Computed values

SCAN+rVV10 gives Pt2CuIn (Pmmm) a calculated electronic band gap of 0.00 eV.

rVV10 predicts that BiSbTe2Br2 (#6) (at the lattice parameters of BiSbTe2I2) has a calculated electronic band gap of 0.89 eV.

HSE06 gives KRbLaYTeS3 (#6) a calculated electronic band gap of 2.59 eV.

In the lab, CsInCl3 (charge-ordered distorted double perovskite, I4/m) shows an optical gap of 3.0 eV (300 K, optical absorbance). HSE06 predicts that CsInCl3 (#225) has a calculated electronic band gap of 1.96 eV.

MVS predicts that YScC (#10) (+2.4% strain along [010], no Poisson relaxation) has a calculated electronic band gap of 0.00 eV.

r²SCAN gives Zn3ScS4 (Cmmm) (on the lattice of Mg3ScS4) a calculated electronic band gap of 0.00 eV.

r²SCAN gives Nb4TaTi3Si4 (#12) a calculated electronic band gap of 0.00 eV.

Experiment gives ScS (Fm-3m) a band gap of 0 eV (a metal, no gap). LDA gives scandium monosulfide (ScS) (#194) a calculated electronic band gap of 0.00 eV.